DFT results

According to r2SCAN+rVV10, calcite-type magnesium carbonate has a volume per atom of 9.1 Å^3/atom. Experiment gives MgCO3 (R-3c) a volume of 9.29 Å³/atom (diffraction).
According to DFT-HSE06, AlCrV$_2$O$_6$ [R3] has a volume per atom of 9.6 Å^3/atom.
At the DFT-r2SCAN level, cuprospinel (cupric ferrite) shows a volume per atom of 10.5 Å^3/atom.
At the DFT-r2SCAN level, W$_4$B$_3$ [C2/m] shows a volume per atom of 11.5 Å^3/atom.
At the DFT-r2SCAN level, lithium orthomolybdate (Li$_2$MoO$_4$) [I-42d] shows a volume per atom of 12.4 Å^3/atom. Measurements on Li2MoO4 (R-3) find a volume of 13.49 Å³/atom (150 K, diffraction).
According to DFT-r2SCAN, LaLuSb [I4/mmm] has a volume per atom of 30.3 Å^3/atom.
At the DFT-r2SCAN level, TaIr$_7$ [P-6m2] shows a volume per atom of 14.5 Å^3/atom.
At the DFT-HSE06 level, CsTi2O4F [Pna21] shows a volume per atom of 16.5 Å^3/atom.
According to r2SCAN+rVV10, EuBi$_{17}$Sb$_6$Se$_{35}$Br [Pm] has a volume per atom of 29.4 Å^3/atom.
According to r2SCAN+rVV10, Pb21CoV6O28(PO4)7 [R3] has a volume per atom of 14.1 Å^3/atom.
At the r2SCAN+rVV10 level, VO$_2$(OH)·H$_2$O [Pc] shows a volume per atom of 8.3 Å^3/atom.
According to DFT-r2SCAN, NiRhSb$_2$ [Pnnm] has a volume per atom of 18.3 Å^3/atom.